Calculated properties

Crystal; Space group; Case; Theory; Remark; Result; experiment
Co4NiSi10; I4/mmm; -3% biaxial strain in the (110) plane; GGA-PBEsol; doubtful: the differences between the cells may be largely numerical noise or rounding; average DOS within approximately ±0.4 eV of the Fermi level 0.275 states/eV per atom; -
In2Ga3P3As2; Cm; -; GGA-PBE; -; ΔEf -0.31 eV per atom; -
alpha-BeI2; Ibam; -; HSE; -; theoretical direct band gap 4.929 eV; -
Fe4Co3Ni; Cmmm; -1.5% biaxial strain in the (001) plane, other dimensions held; GGA-PBEsol; -; "avg. NN distance rNN 2.391 Å; shortest Fe–neighbor distance in the first coordination shell 2.385 Å"; -
TiNF; F-43m; -; PET-MAD-S 1.6 (machine-learned potential); -; V/N 9.8 A^3/atom; -
NbGe2; Fddd; on the lattice of NbSi2; GGA-PBE; -; D(EF) 0.396 states/eV per atom; -
ScInN2; C2/m; -2.25% biaxial strain in the (001) plane; PET-MAD-S 1.6 (machine-learned potential); -; minimum optical phonon frequency ω_min at the Γ point (imaginary modes negative) 143.8 cm^-1; -
InGa2As3; I-4m2; +1.6% biaxial strain in the (001) plane; GFN1-xTB (tight binding); -; V/N 24.8 A^3/atom; -
CsPbBrCl2; P4/mmm; -; GW (G₀W₀@PBE); -; theoretical direct band gap 2.710 eV; CsPbBrCl2 (alloy, Pnma): band gap = 2.88 eV
CaSO4; F-43m; -; GGA-PBE; -; V/N 26.4 A^3/atom; CaSO4 (Cmcm): volume = 12.73 Å³/atom (diffraction)
B2 NiAl; Pm-3m; -0.8% biaxial strain in the (111) plane; GGA-PBE; -; V/N 12.0 A^3/atom; unstrained NiAl (Pm-3m): volume = 11.96 Å³/atom (diffraction)
ZrTaWSi6; P2; -; PET-OMAD-S (machine-learned potential); -; ΔEf -0.52 eV per atom; -
CdZnP2S6; C2; +2% biaxial strain in the (001) plane; PBE+D3(BJ); -; "distance from Zn to its farthest first-shell neighbor 2.597 Å; out-of-plane strain normal to (001) -0.791 %"; -
TlGaF4; I-4m2; -; r²SCAN; -; "minimum optical phonon frequency ω_min at the Γ point (imaginary modes negative) -44.01 cm^-1; mean high-frequency relative permittivity 2.528; static refractive index n(0) averaged over directions 1.590; linear birefringence (e-ray index minus o-ray index) 0.044"; -
2H-AuAlO2; P63/mmc; -0.5% biaxial strain in the (0001) plane; HSE06@PBE; -; theoretical direct band gap 2.422 eV; -
Sn3GeSi2N8; Pm; at 6 GPa; r²SCAN; doubtful; harmonic average of the effective mass of holes over crystal directions 1.554 m0; -
SiGe; P3m1; +1.5% uniaxial strain along [0001], other dimensions held; Tersoff (force field); -; "elastic strain energy 2.622 meV per atom; axial stress under uniaxial loading (tensile positive) 2.592 GPa"; -
Fe2PBr; P4mm; spins ferromagnetic; r²SCAN; -; "average DOS within approximately ±0.4 eV of the Fermi level 0.490 states/eV per atom; near-EF spin polarization -18.50 %; largest on-site spin moment 2.837 μ_B"; -
ilmenite-type ZnSnO3; -; -; WC; -; theoretical direct band gap 1.484 eV; optical gap = 3.7 eV (at an unstated temperature, by optical absorption)
InSe; -; nanosheet; PBE+SOC; -; ionization potential 5.95 eV; -
Mn3Co3Sn2; P-4m2; -; PET-OMat-S (machine-learned potential); -; second-order elastic constant C44 70.23 GPa; -
B20 CoSi; P213; -; GGA-PBEsol; -; V/N 10.6 A^3/atom; -
VMoCl6; P-31m; -; rVV10; -; V/N 23.6 A^3/atom; -
TiW4; Fmmm; -0.8% biaxial strain in the (001) plane; GGA-PBEsol; -; "average DOS within approximately ±0.2 eV of the Fermi level 0.675 states/eV per atom; elastic strain energy 3.345 meV per atom; half-trace of the in-plane stress tensor (compression negative) -4.151 GPa"; -